1. InGa2Al3Sb6 (Cm): SevenNet-l3i5 (machine-learned potential) frequency of the lowest Γ-point optical mode (negative values denote imaginary frequencies) 41.07 1/cm
2. Li2CoCl4 (Cmmm), +0.5% uniaxial deformation along [010]: SevenNet-l3i5 (machine-learned potential) average volume per atom 19 Å^3/atom
3. TaNbCN (P4/mmm): PET-OMat-S (machine-learned potential) (remark: without LO-TO splitting) ω_max(Γ) 556 1/cm
4. Mg2Cu5 (I4/mmm), -1.5% biaxial strain in the (001) plane: GGA-PBE (remark: doubtful) E_strained − E_unstrained 1.781 meV atom⁻¹
5. MoTaAs3 (C2/m): GGA-PBE mean density of states in a window of roughly ±0.2 eV centred on E_F 0.426 states/eV per atom
6. Li2MnV3O10 (Pm): r²SCAN largest local magnetic moment (spin contribution) 2.730 μ_B
7. B1 indium antimonide, -1% uniaxial deformation along [111]: GGA-PBEsol frequency of the lowest Γ-point optical mode (negative values denote imaginary frequencies) 108.2 1/cm
8. InGaO3 (R3c), +0.8% biaxial strain in the (11-20) plane: GGA-PBEsol E_strained − E_unstrained 1.031 meV atom⁻¹, mean in-plane stress (negative in compression) 2.139 GPa
9. Mg4MnO5 (R-3m), +1.6% uniaxial deformation along [0001]: GGA-PBE strain averaged over the two transverse directions -0.279 %
10. hexagonal-diamond germanium (P6_3/mmc), 4.5 GPa: AM05 (remark: without LO-TO splitting) ω_max(Γ) 309 1/cm [experiment: Ge (4-layer polytype, P63/mmc) at ambient pressure: highest zone-centre phonon 299 cm⁻¹ (powder, Raman)]
11. cubic perovskite barium zirconate, +0.8% uniaxial deformation along [111]: GW (G₀W₀@PBE) computed direct band gap 4.823 eV [experiment: unstrained BaZrO3 (cubic perovskite, Pm-3m): smallest direct gap 4.89 eV (UV-visible transmittance)]
12. SiIn (P6_3mc): GGA-PBE mean density of states in a window of roughly ±0.2 eV centred on E_F 0.528 states/eV per atom, Fermi velocity averaged over the Fermi surface 6.931 10⁵ m/s
13. Ge7Si5 (P3m1), +1.5% (10-10) biaxial strain: r²SCAN unit-cell parameter c 19.73 angstrom, ρ 4.066 g/cm^3, ⟨d_NN⟩ 2.410 angstrom, shortest Si–neighbor distance in the first coordination shell 2.390 angstrom, longest Si–neighbour distance in the first coordination sphere 2.453 angstrom, lattice strain perpendicular to the (10-10) planes -0.560 %
14. TiRu2IrO8 (P2/m): GGA-PBE average volume per atom 11 Å^3/atom
15. corundum-type gallium(III) oxide: DFT-LDA computed energy gap 2.7 eV [experiment: band gap 5.1 eV (α, corundum)]
16. rhombohedral BTO (R3m): GW (G₀W₀@PBEsol) computed direct band gap 4.690 eV [experiment: BaTiO3 (tetragonal, P4mm): smallest direct gap 3.05 eV (single crystal, 298 K, from k^2 extrapolation, optical absorption edge)]